1. RuIrNiAl3 [P4mm]: DFT (PBEsol) elastic stiffness constant C$_{33}$ 367.8 GPa, elastic stiffness constant C$_{44}$ 124.3 GPa, intraband plasma frequency ω$_p$ (isotropic average) 4.593 eV, in-plane Drude plasma frequency 4.870 eV, free-carrier plasma energy in the c direction 3.984 eV, directionally averaged resistivity–mean free path product 15.08 10⁻¹⁶ Ω m²
2. BeCu$_2$GeSe$_4$ [I$\bar{4}$2m]: vdW-DF3-opt2 density of states within about 0.4 eV of the Fermi energy 0.237 states/eV per atom
3. BaS$_3$ [P$\bar{4}$2$_1$m], +0.5% isotropic strain within the (001) plane: HSE06 hybrid DFT mean atomic volume 25.2 Å³ per atom [expt.: unstrained BaS3 (P21212): volume = 24.16 Å³/atom (diffraction)]
4. NiO$_3$Zr [R$\bar{3}$]: evGW0@r2SCAN calculated energy band gap 5.05 eV
5. Hf2AgIn [P4/mmm]: PET-OMat-S (machine-learned potential) (remark: without LO-TO splitting) highest phonon wavenumber at q = 0 (without LO–TO splitting) 155 cm^-1
6. V$_3$Zn [Cmmm]: r2SCAN meta-GGA mean atomic volume 13.3 Å³ per atom
7. Hf$_2$InN [R3m]: HSE06 hybrid DFT (remark: doubtful: it includes the strain energy of another functional's geometry) E − E(P63/mmc) 17.67 meV per atom
8. Hf$_6$NiSb$_2$ [P$\bar{6}$2m]: r2SCAN meta-GGA (remark: without LO-TO splitting) highest phonon wavenumber at q = 0 (without LO–TO splitting) 221 cm^-1
9. Al$_4$Ni$_3$Pt [Pmmm]: HSE12s mean atomic volume 12.4 Å³ per atom
10. KRhS$_2$ [P$\bar{3}$m1]: DFT (PBEsol) directional harmonic mean hole mass ⟨1/m$_h$*⟩⁻¹ 1.257 m_0, Hill-averaged shear modulus G$_H$ 37.81 GPa, VRH Young's modulus 96.68 GPa, elastic stiffness constant C$_{11}$ 141.2 GPa, elastic stiffness constant C$_{12}$ 53.93 GPa
11. FeNb$_2$O$_9$Pb$_3$ [P$\bar{3}$m1], at the lattice parameters of Ba$_3$FeNb$_2$O$_9$: vdW-DF density of states within about 0.4 eV of the Fermi energy 0.207 states/eV per atom, spin polarisation of the electronic states near the Fermi level -92.50 %, maximum site-projected spin moment 3.721 Bohr magnetons
12. ordered Mg$_{0.5}$Zn$_{0.5}$O [Pmmn], -0.75% isotropic strain within the (100) plane: DFT-LDA mean atomic volume 9.1 Å³ per atom